1. Pt3Cs2S4 in Fmmm, no. 69: r²SCAN density 6.59 g/cm³, energy above competing phases -29 meV/atom, cohesive energy 4.25 eV/atom
2. SmHO in F-43m, no. 216: HSE (remark: 4f levels left out) calculated band gap 4.72 eV
3. La16Al13 in P-62m: r²SCAN (remark: the magnetic order is undecided) largest atomic moment 0.12 μB, magnetisation 0.01 T, size of the spin polarisation at Fermi level 4 %, lead of parallel spins over the best other order 2 meV per magnetic atom
4. Os3Mn5 in Amm2, no. 38, spin polarisation off: r²SCAN volume 11.9 Å³ per atom
5. GaV2N MAX phase: GGA-PBEsol density 6.77 g/cm³, energy above competing phases -24 meV/atom, states at Fermi level 0.74 per eV per atom
6. K3HP2O6F2 in Cc, no. 9: r²SCAN density 2.67 g/cm³, energy above competing phases -5 meV/atom, cohesive energy 4.63 eV/atom
7. γ-Ca2SiO4: r²SCAN+rVV10 bulk modulus 102 GPa [expt.: Ca2SiO4 (P21/c): bulk modulus 103 GPa (powder)]
8. AlNbHf2 in Cmcm, no. 63, (111) face: r²SCAN work function 3.68 eV
9. TiZr2C2 in C2/m, no. 12, (20-1) face: r²SCAN surface energy 1.88 J/m²
10. LaAsSe3 in Pna21, no. 33: the RPA on the bulk modulus (on r²SCAN's orbitals) bulk modulus by the RPA 48.3 GPa
11. Pd3Te4 in C2/m, no. 12, (100) face: r²SCAN+rVV10 work function 4.95 eV
12. Al2Si2O7 in C2/c, no. 15: the RPA on formation and cohesion (on r²SCAN's orbitals) cohesive energy by the RPA 6.17 eV per atom, formation energy by the RPA -3.21 eV per atom [expt.: Al2Si2O7 (metakaolinite): formation enthalpy -792.7 kcal/mol (298 K)]
13. MgLi6I8 in Fm-3m, no. 225: r²SCAN volume 29.1 Å³ per atom
14. TiCo2Si in Fm-3m, no. 225: r²SCAN bulk modulus 218 GPa
15. TiSc3O6 in R3, no. 146, reaction: anode_Li: the RPA on a reaction (on r²SCAN's orbitals, with some energies from r²SCAN) (remark: from its rivals) mean voltage with Li down to 0.05 V by the RPA 0.88 V
16. PdCaSb in Pnma, no. 62: r²SCAN+rVV10 net moment 0.00 μB per atom
17. ScMn2Al5 in I4/mmm: r²SCAN density 3.89 g/cm³, energy above competing phases 15 meV/atom, cohesive energy 3.95 eV/atom, states at Fermi level 0.35 per eV per atom
18. CrNbGe in P-62m, no. 189: r²SCAN energy of formation -0.30 eV per atom
19. Cd3CaO4 in Cmmm, no. 65, (010) face: r²SCAN surface energy 0.78 J/m²
20. AlDy7S5 in Cmcm, no. 63: r²SCAN density 7.49 g/cm³, energy above competing phases 1 meV/atom, states at Fermi level 0.52 per eV per atom
21. GaFe5 in Cmmm, no. 65: r²SCAN density 7.99 g/cm³, energy above competing phases 23 meV/atom, cohesive energy 4.43 eV/atom, states at Fermi level 0.52 per eV per atom
22. NiVGe in Pnma, no. 62: PBEsol+DMFT at 600 K with a fixed double counting magnetic ions' share of the states at the poorer edge of the gap by DMFT, taken as 0 if there is no gap or a wide band sets it 0.00 %
23. InSbTe3 in P21/m, (001) surface: r²SCAN+rVV10 work function 5.00 eV
24. Ba2SiTe4 in P21/m, no. 11: diffusion Monte Carlo on cohesion (with LDA's fixed nodes) cohesive energy by diffusion Monte Carlo 3.844 eV per atom